PtTi3Si4 [Pm, No. 6], -2% axial strain in the [001] direction; PBEsol; distance from Ti to its farthest first-shell neighbor: 2.725 angstrom
MoAsBr [R3m, No. 160], at p = 1 GPa; r2SCAN+rVV10; lowest zone-centre optic mode frequency (negative when imaginary): 146.7 cm^-1
manganese diiodide (MnI2), sheet; HSE06; magnetic moment per atom: 0.00 μB/atom
CsS2O6 [Fd-3m, No. 227]; r2SCAN+D4; computed bandgap: 0.00 eV
Al2NP [R3m], -2% biaxial strain in the (0001) plane; PBE+D3(BJ) (remark: without LO-TO splitting); ω_max(Γ): 654 cm^-1
tetradymite-type Sb2SeTe2, (0001) biaxial strain, ε = -0.75%; LDA (remark: without LO-TO splitting); ω_max(Γ): 187 cm^-1; vs expt.: unstrained Sb2SeTe2 (rhombohedral tetradymite-type, R-3m): highest zone-centre phonon 168 cm⁻¹ (300 K, polarised micro-Raman)
hcp magnesium metal; PBEsol; volume per atom: 22.5 A^3/atom; vs expt.: volume 23.24 Å³/atom (diffraction)
Zn4PbSeTe4 [R3m, No. 160]; HSE06; computed bandgap: 0.98 eV
monoclinic ZrO2 [P21/c]; CHGNet 0.3.0 (machine-learned potential); volume per atom: 12.3 A^3/atom; vs expt.: volume 11.73 Å³/atom (298 K, diffraction)
silver indium ditelluride (AgInTe2) [I-42d, No. 122]; LDA (remark: without LO-TO splitting); ω_max(Γ): 171 cm^-1; vs expt.: highest zone-centre phonon 168 cm⁻¹ (far-infrared reflectivity)
In4NP3 [R3m]; GFN1-xTB (tight binding); bulk modulus B: 65 GPa
GeBiSbTe4, sheet, ε_biax = +2% in plane; WC (remark: doubtful); electron affinity: 4.58 eV
Zn6K2O7 [P4_2/mnm, No. 136], (001) biaxial strain, ε = -1.6%; HSE06@PBE; computed bandgap: 2.63 eV
PbRbI2Br [P4/mmm, No. 123], at p = 3 GPa; PET-OMAD-S (machine-learned potential); lowest zone-centre optic mode frequency (negative when imaginary): -34.07 cm^-1
TmAgGe [P-62m], -4.5% biaxial strain in the (0001) plane, other dimensions held; LDA; mean nearest-neighbour (NN) spacing: 2.645 angstrom; shortest Ge nearest-neighbour distance: 2.545 angstrom; distance from Ge to its farthest first-shell neighbor: 2.869 angstrom
ordered LiGaSe1.5Te0.5 [R3m, No. 160], using the In2Ga2Se3Te cell parameters; optB88-vdW; electronic density of states near the Fermi level (within about 0.2 eV): 0.794 states/eV per atom
Bi2Te2S, sheet; PBEsol; electron affinity: 4.42 eV
ordered Hf0.75Zr0.25O2 [Pmm2, No. 25], at p = 4 GPa; PBEsol; volume per atom: 10.8 A^3/atom
AlIn2P3 [Imm2, No. 44]; PBE; volume per atom: 24.5 A^3/atom
Bi5SbSeTe8, sheet, ε_biax = +2% in plane; PET-MAD-S 1.6 (machine-learned potential); E_strain: 4.986 meV per atom; average in-plane stress (tensile positive): 1.175 N/m
TiSi2O6 [C2, No. 5], (100) biaxial strain, ε = -1%; PBEsol; distance from Ti to its farthest first-shell neighbor: 1.807 angstrom; strain along the (100) plane normal: 0.281 %
ordered W0.5Mo0.5O3 [P2_1/c, No. 14]; PET-OMAD-S (machine-learned potential); E − E(Cmm2, form 1): 40.98 meV per atom
GaAlTe3 [C2/m]; PET-MAD-S 1.6 (machine-learned potential); ΔEf: -0.39 eV atom⁻¹
NbWMo2S8 [Pmm2], -3% uniaxial strain along [010]; rev-vdW-DF2; volume per atom: 17.6 A^3/atom
cubic barium titanium oxide [Pm-3m, No. 221]; GW (G0W0@PBE); computed minimum vertical band gap: 3.082 eV; vs expt.: band gap 3.41 eV (thermal gap from high-temperature equilibrium conductivity (above 600 C), conductivity minimum vs PO2)
alpha-CsSnI3 [Pm-3m], -0.8% uniaxial strain along [001]; HSE06; computed minimum vertical band gap: 0.754 eV
HfNF [F-43m, No. 216]; PBEsol; bulk modulus B: 231 GPa
α-quartz SiO2 [P3221]; PBE+D3(BJ); volume per atom: 12.4 A^3/atom; vs expt.: volume 12.56 Å³/atom (diffraction)
Nb2TaSrO6 [Amm2, No. 38], +0.8% axial strain in the [001] direction; SevenNet-l3i5 (machine-learned potential); E_strain: 0.535 meV per atom; σ (uniaxial, tension positive): 1.619 GPa
ordered CaW0.5Mo0.5O4 [C2, No. 5], (010) biaxial strain, ε = +1%; GLLB-SC; computed bandgap: 5.32 eV
ordered Mg0.5Zn0.25Cd0.25O [P-4m2, No. 115], -2% axial strain in the [110] direction; RPBE; computed minimum vertical band gap: 1.359 eV
SnGeS2Se2, sheet; r²SCAN; computed bandgap: 0.66 eV